Calculated properties

RbZn2BO3Cl2 [R32] by r2SCAN meta-GGA => a 4.972 Å, cell length c 27.38 Å, ρ_calc 2.940 g/cm³, average nearest-neighbor distance 1.910 Å, shortest center-to-vertex distance in the O coordination polyhedron 1.374 Å, maximum distance from O to its first-shell neighbors 1.374 Å [expt.: a = 4.961, c = 27.221 Å (single crystal, 293 K, single-crystal X-ray diffraction)]
ZnIrF6 [R-3] by r2SCAN meta-GGA => a 4.998 Å, cell length c 13.80 Å, ρ_calc 6.202 g/cm³, average nearest-neighbor distance 1.954 Å
Hf₂PtSe₃Te₃ [Cm, no. 8] by r²SCAN+D3(BJ) => a 14.56 Å, b lattice parameter 3.870 Å, cell length c 8.971 Å, ρ_calc 8.060 g/cm³, average nearest-neighbor distance 2.651 Å, angle between the a and c axes of the conventional cell 107.3 °
MgZnO₂ [P3m1, no. 156] by r2SCAN meta-GGA => a 3.262 Å, cell length c 5.131 Å, ρ_calc 4.274 g/cm³, average nearest-neighbor distance 1.971 Å, shortest center-to-vertex distance in the Zn coordination polyhedron 1.982 Å, maximum distance from Zn to its first-shell neighbors 1.984 Å
HfTiS₄ [P3̄m1, no. 164], +1.2% biaxial strain in the (0001) plane by r²SCAN+D3(BJ) => a 3.565 Å, cell length c 11.47 Å, ρ_calc 4.662 g/cm³, average nearest-neighbor distance 2.489 Å, shortest center-to-vertex distance in the Hf coordination polyhedron 2.522 Å, maximum distance from Hf to its first-shell neighbors 2.522 Å
In₃Al₂AsSb₄ [R3m, no. 160], -1% biaxial strain in the (0001) plane by r2SCAN meta-GGA => a 4.422 Å, cell length c 54.95 Å, ρ_calc 5.141 g/cm³, average nearest-neighbor distance 2.673 Å, shortest center-to-vertex distance in the In coordination polyhedron 2.687 Å, maximum distance from In to its first-shell neighbors 2.829 Å
tetragonal barium tungstate, -1% biaxial strain in the (001) plane by r2SCAN meta-GGA => a 5.588 Å, cell length c 12.82 Å, ρ_calc 6.393 g/cm³, average nearest-neighbor distance 1.944 Å, shortest center-to-vertex distance in the Ba coordination polyhedron 2.751 Å, maximum distance from Ba to its first-shell neighbors 2.763 Å [expt.: unstrained BaWO4 (scheelite, I41/a): a = 5.612, c = 12.706 Å; unstrained BaWO4 (tetragonal, I41/a): density 6.4 g/cm³]
CuGaW2O6 [R3], +0.8% biaxial strain in the (0001) plane by r2SCAN meta-GGA => a 4.887 Å, cell length c 15.27 Å, ρ_calc 9.417 g/cm³, average nearest-neighbor distance 1.965 Å, shortest center-to-vertex distance in the W coordination polyhedron 2.038 Å, maximum distance from W to its first-shell neighbors 2.091 Å
Pb₆S₃SeTe₂ [C2/m, no. 12] by HSE06 hybrid DFT => a 14.49 Å, b lattice parameter 4.370 Å, cell length c 12.37 Å, ρ_calc 7.838 g/cm³, average nearest-neighbor distance 3.029 Å, angle between the a and c axes of the conventional cell 115.2 °
AgBSe2 [I-42d] by HSE06 hybrid DFT => a 5.774 Å, cell length c 9.154 Å, ρ_calc 6.021 g/cm³, average nearest-neighbor distance 2.226 Å, mean interatomic distance between selenium and its 2 nearest neighbouring atoms 2.082 Å
Pt₂S₃Te [P3m1, no. 156], +3% biaxial strain in the (0001) plane by r²SCAN+D3(BJ) => a 3.779 Å, cell length c 9.620 Å, ρ_calc 8.568 g/cm³, average nearest-neighbor distance 2.486 Å, shortest center-to-vertex distance in the Te coordination polyhedron 2.606 Å, maximum distance from Te to its first-shell neighbors 2.606 Å
La2MnCoSi6 [Amm2], -2.25% biaxial strain in the (001) plane by r2SCAN meta-GGA => a 5.794 Å, b lattice parameter 5.778 Å, cell length c 9.904 Å, ρ_calc 5.611 g/cm³, average nearest-neighbor distance 2.413 Å, shortest center-to-vertex distance in the Si coordination polyhedron 2.267 Å
ZnIn4N4S [R3m] by r2SCAN meta-GGA => a 3.576 Å, cell length c 44.14 Å, ρ_calc 6.244 g/cm³, average nearest-neighbor distance 2.139 Å, shortest center-to-vertex distance in the N coordination polyhedron 1.947 Å, maximum distance from N to its first-shell neighbors 2.193 Å
Ag2ZnSiS4 [Pmn21], -2% biaxial strain in the (001) plane by r2SCAN meta-GGA => a 7.176 Å, b lattice parameter 6.903 Å, cell length c 6.548 Å, ρ_calc 4.479 g/cm³, average nearest-neighbor distance 2.240 Å, shortest center-to-vertex distance in the S coordination polyhedron 2.115 Å [expt.: unstrained Ag2ZnSiS4 (monoclinic, Pc): density 4.366 g/cm³ (calculated from X-ray cell)]
Sr₂PtPd₃ [R3̄m, no. 166] by r2SCAN meta-GGA => a 5.554 Å, cell length c 13.55 Å, ρ_calc 9.491 g/cm³, average nearest-neighbor distance 2.925 Å
SrCa₅P₃At₃ [Cm, no. 8], at 6 GPa by r2SCAN meta-GGA => a 7.294 Å, b lattice parameter 12.63 Å, cell length c 7.648 Å, ρ_calc 5.025 g/cm³, average nearest-neighbor distance 2.896 Å, shortest center-to-vertex distance in the P coordination polyhedron 2.754 Å
Mn₂B₂Si [Cmmm, no. 65], -0.8% biaxial strain in the (001) plane by r2SCAN meta-GGA => a 2.871 Å, b lattice parameter 10.55 Å, cell length c 2.725 Å, ρ_calc 6.420 g/cm³, average nearest-neighbor distance 1.969 Å, shortest center-to-vertex distance in the Si coordination polyhedron 2.172 Å
MnAg₂AuS₄ [I4̄2m, no. 121], +1% biaxial strain in the (001) plane by r2SCAN meta-GGA => a 5.715 Å, cell length c 10.58 Å, ρ_calc 5.728 g/cm³, average nearest-neighbor distance 2.311 Å, shortest center-to-vertex distance in the Mn coordination polyhedron 2.201 Å, maximum distance from Mn to its first-shell neighbors 2.201 Å
η-AuSn4 [Ccce], +1.6% uniaxial strain along [001] by r2SCAN meta-GGA => a 6.480 Å, b lattice parameter 11.94 Å, cell length c 6.637 Å, ρ_calc 8.691 g/cm³, average nearest-neighbor distance 2.894 Å, shortest center-to-vertex distance in the Au coordination polyhedron 2.894 Å [expt.: AuSn4 (Ccce): a = 6.547, b = 11.757, c = 6.496 Å (X-ray diffraction, on the paper's own axes); unstrained AuSn4 (Aea2): density 8.931 g/cm³ (297.8 K, specific gravity of alloy at this composition)]
Zn₂Ga₂O₅ [R3m, no. 160] by HSE06 hybrid DFT => a 3.181 Å, cell length c 33.67 Å, ρ_calc 5.913 g/cm³, average nearest-neighbor distance 1.948 Å, shortest center-to-vertex distance in the O coordination polyhedron 1.837 Å, maximum distance from O to its first-shell neighbors 2.068 Å
MgZn₂S₃ [P3m1, no. 156] by r2SCAN meta-GGA => a 3.868 Å, cell length c 9.505 Å, ρ_calc 3.388 g/cm³, average nearest-neighbor distance 2.348 Å, shortest center-to-vertex distance in the Mg coordination polyhedron 2.399 Å, maximum distance from Mg to its first-shell neighbors 2.449 Å
Nb₂CuCS₂ [P3m1, no. 156], at 2.5 GPa by r2SCAN meta-GGA => a 3.343 Å, cell length c 8.971 Å, ρ_calc 6.226 g/cm³, average nearest-neighbor distance 2.217 Å, shortest center-to-vertex distance in the C coordination polyhedron 2.219 Å, maximum distance from C to its first-shell neighbors 2.239 Å
ScAl₂N₃ [I4̄m2, no. 119], -1% uniaxial strain along [001] by r2SCAN meta-GGA => a 3.214 Å, cell length c 13.56 Å, ρ_calc 3.342 g/cm³, average nearest-neighbor distance 1.940 Å, shortest center-to-vertex distance in the Al coordination polyhedron 1.913 Å, maximum distance from Al to its first-shell neighbors 1.916 Å
alpha-O [C2/m], at 3 GPa by rVV10 => a 3.826 Å, b lattice parameter 4.855 Å, cell length c 3.085 Å, ρ_calc 1.997 g/cm³ [expt.: O2 (α, C2/m) at ambient pressure: density 1538 kg/m³]